Q: What does PBE0 give for Ba1 F8 Pb3 in Pm?
A: The formation energy from the elements is -2.81 eV atom⁻¹.

Task: estimate the r2SCAN result for ordered CsBr0.5Cl0.5 in R-3m.
Answer: net magnetization 0.00 Bohr magnetons per atom

Task: estimate the PBE result for B2 Ru3 U1 in P6/mmm.
Answer: average volume per atom 13.0 Å3/atom
As measured, it has a volume of 12.81 Å³/atom (diffraction).

Task: estimate the r2SCAN+U result for Cl2 F4 K3 Ti1 in I-4m2.
Answer: average volume per atom 22.5 Å3/atom

Task: estimate the r2SCAN result for Pb2 Pd1 in I4/mcm.
Answer: average volume per atom 23.7 Å3/atom
As measured, it has a volume of 22.95 Å³/atom (diffraction).

Task: estimate the r2SCAN result for Bi2 Mn3 O2 Sr2 in I4/mmm.
Answer: average volume per atom 20.8 Å3/atom

Q: What does HSE06 give for NbOI3 in C2?
A: The calculated Eg (direct) is 1.60 eV.

Q: What does r2SCAN give for Ag1 Co3 Cr1 S5 in R3m?
A: The D_calc is 4.55 g/cm3, the E_hull (compound itself excluded from the hull) is 50 meV atom⁻¹ and the cohesive energy is 4.10 eV atom⁻¹.

Task: estimate the r2SCAN+rVV10 result for Ba1 Cu2 Se4 Th1 in C2/m.
Answer: formation energy from the elements -1.45 eV atom⁻¹

Q: What does PBE give for SmLuO3 in Cm (remark: 4f levels left out)?
A: The calculated Eg (direct) is 3.84 eV.

Task: estimate the r2SCAN result for Cl9 Cu3 Mo2 in Cm.
Answer: largest site-resolved magnetic moment 2.04 μB and net magnetization 0.22 T

Q: What does r2SCAN give for F6 Mn2 Na1 in Pmn21?
A: The average volume per atom is 13.0 Å3/atom.

Q: What does HSE06 give for Ba2 O6 Pb1 Te1 in R-3?
A: The calculated bandgap energy is 3.22 eV.

Task: estimate the r2SCAN+U result for Li2 Mn1 O6 P1 in P42/m.
Answer: average volume per atom 10.4 Å3/atom

Task: estimate the r2SCAN result for K2 O5 Pd1 Te1 in Imma.
Answer: formation energy from the elements -1.29 eV atom⁻¹

Q: What does r2SCAN give for Hf3 N4 Ta2 in R-3m (non-spin-polarized)?
A: The modulus of rigidity is 104 GPa and the modulus of elasticity is 278 GPa.

Q: What does r2SCAN+rVV10 give for hexagonal Na3Bi in P63/mmc (metal: Na)?
A: The reductive stability limit versus sodium metal is 0.00 V, the first-step Na uptake capacity is 0 mAh/g, the oxidative decomposition voltage relative to sodium metal is 0.60 V and the theoretical Na capacity of the first oxidation plateau is 193 mAh/g.

Task: estimate the DD-r2SCANH with spin-orbit coupling result for Na3LuO3 in P63/mmc.
Answer: calculated bandgap energy 4.08 eV

Q: What does r2SCAN give for Be1 C2 N2 Pt1 in P42/mmc?
A: The net magnetization is 0.00 Bohr magnetons per atom.

Q: What does r2SCAN give for Ag7 F15 Zr1 in R3m?
A: The formation energy from the elements is -1.88 eV atom⁻¹.

Task: estimate the r2SCAN result for Al1 Ni6 W1 in P4/mmm.
Answer: modulus of rigidity 104 GPa and modulus of elasticity 270 GPa

Task: estimate the r2SCAN result for As5 La3 Ta1 in P63/mcm.
Answer: average volume per atom 23.4 Å3/atom

Task: estimate the r2SCAN+rVV10 result for Ga2 Na2 S6 Si1 in Fdd2.
Answer: calculated Eg (direct) 3.86 eV
Measurements on it find a band gap of 3.93 eV (orthorhombic).

Task: estimate the r2SCAN+rVV10 result for Na3PaSe4 in P2/c.
Answer: energy to release solid Se 1.72 eV per Se atom and first-stage gravimetric selenium release capacity 6.4 %